Calculated properties

rhombohedral sulfur in R-3, -2.25% (11-20) biaxial strain by HSE06+D3 → calculated band gap 3.3 eV [experiment: unstrained S (Fddd): band gap = 2.5 eV]
rhombohedral CaSn4Se5 in R-3m, under +2.4% shear between [0001] and [11-20] by BEEF-vdW → energy relative to the unstrained cell 1.951 meV/atom, shear stress 0.905 GPa
BaCo4O7 in P63/m by PBEsol (remark: not the ground state; doubtful; without LO-TO splitting) → highest zone-center phonon 653 cm-1
V2Mn3Co in R-3m by r2SCAN → volume 11 Å³/atom
tetragonal Pt4CuZn3 in I4/mmm by rMS-RPBEl → density of states within about 0.2 eV of the Fermi level 0.276 states/eV per atom
triclinic C4H15B11Br6Ge in P-1 by r2SCAN+D3(BJ) → volume 13 Å³/atom
tetragonal V2Fe3Al in P4/mmm by MGGAC → magnetic moment 0.2 μB/atom
monoclinic BaMnSb2O8 in C2/m, 120° spin spiral by PBEsol → largest spin moment on one atom 2.647 μB, energy relative to the parallel start -11.45 meV per Mn atom
orthorhombic LaCuO3 in Ama2 by WC → calculated band gap 1.0 eV
B20 RuGe in P213, +1.5% uniaxial strain along [001], other dimensions held by HSE06 (remark: doubtful) → calculated smallest direct gap 0.662 eV [experiment: unstrained RuGe (B20 cubic, P213): band gap = 0.15 eV (ceramic, electrical resistivity)]
HgFeRh4Al2 in P4/mmm by HSE06 → density of states within about 0.2 eV of the Fermi level 0.160 states/eV per atom, spin polarisation near the Fermi level -25.50 %, shear modulus (Hill average) 89.61 GPa, Young's modulus (Hill average) 234.2 GPa, elastic constant C11 321.0 GPa, elastic constant C12 130.7 GPa
tetragonal ScCu2Zn in P4/mmm by r2SCAN → density of states within about 0.2 eV of the Fermi level 0.463 states/eV per atom, mean Fermi velocity 5.970 10⁵ m/s, shear modulus (Hill average) 42.59 GPa, Young's modulus (Hill average) 113.0 GPa, elastic constant C11 131.7 GPa, elastic constant C12 91.68 GPa
rhombohedral Ni3AgCu2Sb2 in R3m by r2SCAN → density 9.421 g/cm³, mean distance to the nearest neighbour 2.557 Å, lattice constant a 4.267 Å, lattice constant c 21.95 Å, mean distance from the Sb site to its 14 nearest neighbours 2.836 Å
rhombohedral Ni2Se3 in R-3m by rVV10 (remark: without LO-TO splitting) → highest zone-center phonon 224 cm-1
tetragonal CrCu2 in I4/mmm by PET-OMat-S (machine-learned potential) → bulk modulus 113 GPa
tetragonal YFe2C2 in I4/mmm by PBEsol (remark: without LO-TO splitting) → highest zone-center phonon 599 cm-1